Sr₂ZnTe₂F₂ (P4̄m2)
functional: HSE
theoretical lowest direct band-gap energy E_dir: 2.703 eV

ScZnAlO₄ (R3m), -3.6% strain along [0001], no Poisson relaxation
functional: PBE0
theoretical lowest direct band-gap energy E_dir: 6.061 eV

lithium indium telluride (P3̄m1), under uniaxial strain of -1.5% in the [112̄0] direction
functional: GW (G0W0@HSE06)
theoretical lowest direct band-gap energy E_dir: 1.669 eV
measured: unstrained LiInTe2 (tetragonal, I-42d): band gap 1.5 eV (direct)

InBN2 (P-4m2), at 1.5 GPa
functional: HSEsol
theoretical lowest direct band-gap energy E_dir: 1.966 eV

BrF3 (Cmc21)
functional: rVV10
theoretical lowest direct band-gap energy E_dir: 2.129 eV

tungstenite (tungsten disulfide) (P6₃/mmc)
functional: HISS+SOC
theoretical lowest direct band-gap energy E_dir: 2.093 eV
measured: smallest direct gap 1.97 eV (spectroscopic ellipsometry)

germanium diselenide (C222), in the unit cell of SiSe₂
functional: r2SCAN+D3(BJ)
theoretical lowest direct band-gap energy E_dir: 0.492 eV
measured: unstrained GeSe2 (P21/c): band gap 2.5 eV (crystalline)

calcium telluride (P6₃/mmc), +1.5% strain along [11̄00], no Poisson relaxation
functional: DD-r2SCANH
theoretical lowest direct band-gap energy E_dir: 3.296 eV

MgCdHgSe₃ (Imm2)
functional: PBEsol+D3(BJ)
theoretical lowest direct band-gap energy E_dir: 0.497 eV

Cu2HgSiS4 (Pc), +4.5% shear strain between [001] and [010]
functional: HSE
theoretical lowest direct band-gap energy E_dir: 1.937 eV
strain-induced change in total energy: 3.356 meV atom⁻¹
τ: 1.217 GPa

barium aluminate (P6₃22), +3% strain along [0001], no Poisson relaxation
functional: HSE
theoretical lowest direct band-gap energy E_dir: 5.683 eV
strain-induced change in total energy: 8.551 meV atom⁻¹
uniaxial stress σ (positive in tension): 6.321 GPa
measured: BaAl2O4 (P63): optical gap 6.5 eV (roughly, at 10 K, by ultraviolet excitation spectroscopy, on a powder)

Cs₂SrMgBi₂ (P4̄m2)
functional: HSE
theoretical lowest direct band-gap energy E_dir: 1.150 eV

Mg4ZnO5 (I4/mmm), at 3 GPa
functional: r2SCAN+rVV10
theoretical lowest direct band-gap energy E_dir: 4.612 eV

CaAuF₅ (P1̄), -1% isotropic strain within the (001) plane
functional: DD-RSH-CAM
theoretical lowest direct band-gap energy E_dir: 8.996 eV

Cd₄Al₃GaAs₄O₄ (P1), in the unit cell of Mg₄Al₃GaAs₄O₄
functional: DD-r2SCANH+SOC
theoretical lowest direct band-gap energy E_dir: 1.680 eV

YBi₃O₄Se₂ (Amm2), -1% isotropic strain within the (001) plane
functional: GGA-PBEsol
theoretical lowest direct band-gap energy E_dir: 1.823 eV

Cd₄SiGeO₈ (F4̄3m)
functional: DD-r2SCANH
theoretical lowest direct band-gap energy E_dir: 3.605 eV

CdZn₄Te₅ (R3m)
functional: HISS
theoretical lowest direct band-gap energy E_dir: 2.260 eV
hole eff. mass (directional harmonic avg.): 0.315 m₀

gamma-InSe (R3m), +2.4% biaxial strain in the (0001) plane, other dimensions held
functional: r2SCANh
theoretical lowest direct band-gap energy E_dir: 0.861 eV
measured: unstrained InSe (rhombohedral, R3m): smallest direct gap 1.35 eV

Ba₂Bi₂O₂Se₃ (C2/m)
functional: optB88-vdW
theoretical lowest direct band-gap energy E_dir: 1.411 eV

PbZn4S2Se3 (R3m)
functional: r²SCAN
theoretical lowest direct band-gap energy E_dir: 1.436 eV

HgZn5S4Te2 (Cm)
functional: HSE
theoretical lowest direct band-gap energy E_dir: 1.459 eV

Ba₂ZrTiO₆ (Fm3̄m)
functional: HSE
theoretical lowest direct band-gap energy E_dir: 3.825 eV

rutile tin dioxide, -3% isotropic strain within the (110) plane
functional: PBEsol+D3
theoretical lowest direct band-gap energy E_dir: 1.559 eV
measured: unstrained SnO2 (rutile, P42/mnm): band gap 3.7 eV